crystal  space group  system  theory  remark  result  experiment
ordered Ge0.75Si0.25  P-6m2, #187  -  r2SCAN meta-GGA  -  calculated widest DOS gap near the Fermi level EF 0.503 eV; calculated ε(lowest unoccupied) − ε(highest occupied) 0.503 eV  -
A15 Nb3Ga  Pm-3n, #223  tungsten dopant on a niobium site (WNb), 1 out of 24  optB88-vdW  doubtful: it includes the strain energy of another functional's geometry  substitution energy E_sub 0.40 eV  -
(110)-oriented W2Cr5 surface  C2/m, #12  4.0 Å thick film  r2SCAN meta-GGA  doubtful  surface formation energy 3.38 J m-2  -
platinum diarsenide  -  (001)-oriented slab, thickness of about 11 Å, with substitution of the outermost As by Bi  DFT (PBE)  -  mean density of states in a window of roughly ±0.2 eV centred on EF 0.487 states/eV per atom  -
MoNiSi  F-43m, #216  -  DFT (PBE)  -  atomic volume 14.7 A^3/atom  -
(10-10)-oriented Li2RhPtGa4 surface  R-3m, #166  6.3 Å thick film  r2SCAN meta-GGA  -  mean density of states in a window of roughly ±0.2 eV centred on EF 0.433 states/eV per atom  -
Sn3Ge3P5N3  P-6, #174  -  DFT (PBEsol)  -  formation energy from the elements 0.36 eV/atom  -
(010)-oriented ordered In0.2Ga0.8P surface  Cm, #8  7.8 Å thick film  PET-MAD-S 1.6 (machine-learned potential)  -  surface formation energy 0.82 J m-2  -
SnSSe  Pm, #6  two-dimensional crystal, 2-layer-thick film  DFT-LDA  -  cleavage energy Ecl 0.20 J m-2  -
GaAlPSb  R3m, #160  germanium dopant on an antimony site (GeSb), 25% Ge doping  r2SCAN meta-GGA  -  mean density of states in a window of roughly ±0.4 eV centred on EF 0.138 states/eV per atom  -
diamond cubic silicon  Fd-3m, #227  -  MS2  -  atomic volume 20.1 A^3/atom  volume 20.02 Å³/atom (298 K, diffraction)
SnGeHf2O6  -  zirconium dopant on a hafnium site (ZrHf) in a sheet, 1 out of 6  r2SCAN meta-GGA  -  lattice parameter along the a axis 5.335 Å; separation of the outermost nuclei along the surface normal 4.245 Å; average bond length at the dopant site (6 nearest neighbors) 2.099 Å; relative change in area per atom 0.410 %  -
Ir5Co3Al8  Amm2  -  PET-OMat-S (machine-learned potential)  -  bulk elastic modulus 206 GPa  -
Pd2Ni5  C2/m, #12  -  PET-OMat-S (machine-learned potential)  -  atomic volume 12.2 A^3/atom  -
(110)-oriented ordered Sn0.75Si0.25 surface  I-42d, #122  8.4 Å thick film  DFT (PBEsol)  -  mean NN distance 2.715 Å; geometric slab thickness excluding atomic radii 6.580 Å; minimum interatomic distance 2.666 Å  -
LiAg2  -  (001)-oriented slab, ~14 Å thick ({0001} of the parent hexagonal lattice), outermost Ag replaced by Cd  DFT (PBE)  -  workfunction 3.82 eV  -
hexagonal cadmium sulphide  -  -  PBE+D3  -  calculated Eg^dir 1.089 eV  band gap 2.4 eV (295 K)
(010)-oriented HfMo surface  Cmmm, #65  14.7 Å thick film  DFT (PBE)  -  mean density of states in a window of roughly ±0.2 eV centred on EF 1.067 states/eV per atom  -
ordered Ga0.5Al1.5O3  R3, #146  neutral vacancy on the aluminum sublattice (VAl) (site 1 of 3), 40-atom supercell  r2SCAN meta-GGA  -  mean outward relaxation of the nearest neighbours around the defect 0.174 Å; displacement d_max of the most displaced host atom 0.372 Å  -
InScCdO4  R3m, #160  chlorine dopant on an oxygen site (ClO) (next to 3 Sc), 1 out of 16  HSEsol  doubtful: the moment doesn't fit the electron count, so bands are partly filled on this k-mesh  calculated widest DOS gap near the Fermi level EF 2.328 eV; calculated ε(lowest unoccupied) − ε(highest occupied) 0.000 eV; cell spin magnetic moment 0.750 μB; maximum atom-resolved spin moment 0.071 μB  -
cesium tin(IV) chloride  I4/mmm, #139  -  HSEsol  -  calculated E_gap 3.96 eV  Cs2SnCl6 (vacancy-ordered double perovskite, Fm-3m): band gap 3.9 eV
SiGeO4  Cmmm  Ga substituting for Ge, 1 in 4  revTPSS  -  calculated widest DOS gap near the Fermi level EF 3.032 eV; calculated ε(lowest unoccupied) − ε(highest occupied) 0.000 eV  -
ordered Mg0.5Zn0.5O  R3m, #160  neutral vacancy on the oxygen sublattice (VO) (next to 3 Mg and 1 Zn), 28-atom supercell  DFT (PBE)  -  mean outward relaxation of the nearest neighbours around the defect -0.047 Å; displacement d_max of the most displaced host atom 0.291 Å  -
ordered In0.25Ga0.75N  Cm, #8  -  SevenNet-0 (machine-learned potential)  -  atomic volume 12.8 A^3/atom  -